DFT results

Within PBE, ordered NbAs0.875P0.125 (P1, triclinic) is found to have a volume of 17.5 Å³/atom.

Within MACE-MPA-0+D3(BJ) (machine-learned potential), Al6WO12 (R-3) is found to have a volume of 9.2 Å³/atom.

ordered Al0.75In0.25P (P-43m, cubic) was studied in GFN1-xTB (tight binding), where its volume equals 22.6 Å³/atom.

B3 MgTe was studied in PBE, where its volume equals 34.4 Å³/atom. Experiment gives MgTe (P63mc) a volume of 32.42 Å³/atom (diffraction).

ordered Cd0.8Hg0.2Te (Imm2, orthorhombic) was studied in r²SCAN, where its volume equals 35.3 Å³/atom.

WVGe2Si2 (Cmmm, orthorhombic) was studied in PBE, where its volume equals 14.2 Å³/atom.

Within PBEsol, HfNi4AsP (Cmmm) is found to have a volume of 12.3 Å³/atom.

Within PET-OMat-S (machine-learned potential), In3As2P (Cm) is found to have a volume of 28.5 Å³/atom.

Al2ZrHf5N2 (Cm, monoclinic) was studied in PBE, where its volume equals 17.0 Å³/atom.

Within r²SCAN, AlGa2As2Sb (P3m1, trigonal) is found to have a volume of 24.8 Å³/atom.

Pd7PtGe4Si4 (Pm) was studied in PBEsol, where its volume equals 15.2 Å³/atom.

Within PBE, PbSiGe2 (P-4m2, tetragonal) is found to have a volume of 27.0 Å³/atom.

NbCrN (P4/nmm) was studied in CHGNet 0.3.0 (machine-learned potential), where its volume equals 11.4 Å³/atom. Experiment gives it a volume of 11.36 Å³/atom (diffraction).

wurtzite BN was studied in SevenNet-l3i5 (machine-learned potential), where its volume equals 6.0 Å³/atom. Experimentally, BN (F-43m) has a volume of 5.91 Å³/atom (diffraction).

CdMg3SeTe2S (Pmm2) was studied in LDA, where its volume equals 28.4 Å³/atom.

Within r²SCAN, Al2InSb3 (P3m1, trigonal) is found to have a volume of 31.3 Å³/atom.

IrRuO4 (Cmmm) was studied in LAK, where its volume equals 10.9 Å³/atom.

delafossite CuInO2 (R-3m) was studied in PET-OMat-S+D3(BJ) (machine-learned potential), where its volume equals 13.9 Å³/atom. Experimentally, it has a volume of 13.60 Å³/atom (diffraction).

Sc4O3Se2S (C2, monoclinic) was studied in MACE-MPA-0 (machine-learned potential), where its volume equals 17.0 Å³/atom.

Within PET-OMat-S (machine-learned potential), In8CuCoPd2 (P422, tetragonal) is found to have a volume of 20.4 Å³/atom.

Within MACE-MPA-0 (machine-learned potential), Al4CdZnO8 (F-43m, cubic) is found to have a volume of 10.3 Å³/atom.

MoRe2O9 (P-3m1, trigonal) was studied in r2SCAN+rVV10, where its volume equals 13.4 Å³/atom.

TiO2 (P3_221, trigonal) was studied in rigid-ion Morse (force field), where its volume equals 19.2 Å³/atom. Experiment gives TiO2 (P42/mnm) a volume of 10.39 Å³/atom (300 K, diffraction).

zinc blende Si0.5Ge0.5 was studied in r²SCAN, where its volume equals 21.4 Å³/atom.